First-principles data

- Mg4TeSSe2 in #121: GW (G0W0@PBEsol) calculated energy gap 3.72 eV
- CsRbPt3S4(110) surface in #42, 11.0 Å thick film: PBEsol calculated energy gap 0.00 eV
- monoclinic zirconium(IV) oxide in #14: HSE06@PBE calculated energy gap 5.57 eV; vs expt.: band gap = 5.5 eV
- GaAlO3(0001) surface in #148, 4.5 Å thick film: HSE06@PBE calculated energy gap 4.39 eV; vs expt.: GaAlO3 (alloy, R-3c): band gap = 6.45 eV (film, XPS energy-loss onset)
- SnS2 in Pa-3, (110) surface, 4.5 Å film: optB88-vdW (remark: doubtful: the cells may differ in a second way, such as a distortion that only some of them made, so their differences needn't come from the stated change) calculated energy gap 1.57 eV; vs expt.: bulk SnS2 (P-3m1): band gap = 2.31 eV
- MoCrC2 in P-3m1, (10-10) surface, 4.9 Å film: PBE+D2 (remark: doubtful) calculated energy gap 0.00 eV
- CuSbPCl in #156, two-dimensional structure, 4-layer stack: PBE+D3(BJ) calculated energy gap 0.00 eV
- o-zirconium ruthenium phosphide(010) surface, 7.7 Å thick film: vdW-DF-C09 calculated energy gap 0.00 eV; vs expt.: bulk ZrRuP (C37, Pnma): band gap = 0 eV (a metal, no gap)
- WHfSe4 in #1: HSE06 calculated energy gap 0.00 eV
- GeSi2N4(010) surface in #11, 7.4 Å thick film: GLLB-SC calculated energy gap 2.64 eV
- cubic BaCl2 in Fm-3m, (110) surface, 7.7 Å film: HSEsol calculated energy gap 5.71 eV
- YSc3InN5 in #44: optB88-vdW calculated energy gap 0.61 eV
- LaB6 (lanthanum hexaboride) in #221, (110)-oriented surface, 11.7 Å thick film: AM05 calculated energy gap 0.00 eV
- B3C6PN2 in P1: PBE calculated energy gap 1.79 eV
- LiAlO2 (lithium aluminium oxide) in #92, (001)-oriented surface, 4.7 Å thick film: PBEsol calculated energy gap 3.53 eV
- Cs2Ag2I3Cl3 in #42: HSE06 calculated energy gap 0.47 eV
- InP (indium monophosphide), thin film exposing the (110) face, ~8 Å thick, outermost P replaced by Bi: PW91 calculated energy gap 0.15 eV
- InGaAlSbAs2 in C2: HSE06@PBE calculated energy gap 0.86 eV
- Cu3AgI4 in #215: PBEsol0 (remark: doubtful: the pseudopotential, basis or grid may have caused an error) calculated energy gap 2.62 eV
- MgO (magnesium monoxide) in #123: GW (G0W0@PBE) calculated energy gap 3.66 eV; vs expt.: MgO (Fm-3m): band gap = 7.8 eV (direct)
- MgCd2ZnTe4 in #82: PBEsol calculated energy gap 1.17 eV
- ZnTe in P63mc, (10-10) surface, 7.4 Å film: PBEsol calculated energy gap 1.43 eV; vs expt.: bulk ZnTe (cubic, F-43m): band gap = 2.26 eV (300 K)
- alpha-quartz silicon(IV) oxide(0001) surface in #154, 12.7 Å thick film: HSE06@PBE calculated energy gap 5.72 eV; vs expt.: bulk SiO2 (hexagonal, P3121): band gap = 8.9 eV (direct)
- ordered Hf0.5Zr0.5O2 in #11: PBE calculated energy gap 4.23 eV
- NbTe4 (niobium tetratelluride) in #124: HSEsol calculated energy gap 0.00 eV; vs expt.: band gap = 0 eV (metallic, no gap)
- ordered Sc0.6In0.4N in #71: PBE calculated energy gap 1.14 eV
- LiAgH2F4 in #10: vdW-DF2 calculated energy gap 2.54 eV
- HfSSe in #12, two-dimensional structure, 3-layer stack: PBE calculated energy gap 0.60 eV
- SnPtS2Se2 in #12, two-dimensional structure, 2-layer stack: PBE calculated energy gap 0.75 eV
- PbGeSi4N8 in Pm: LDA calculated energy gap 1.45 eV
- In4AlP2As3(100) surface in #5, 14.0 Å thick film: SCAN calculated energy gap 1.11 eV
- Ti2SnGeO8 in Immm, (010) surface, 9.8 Å film: r2SCAN calculated energy gap 1.50 eV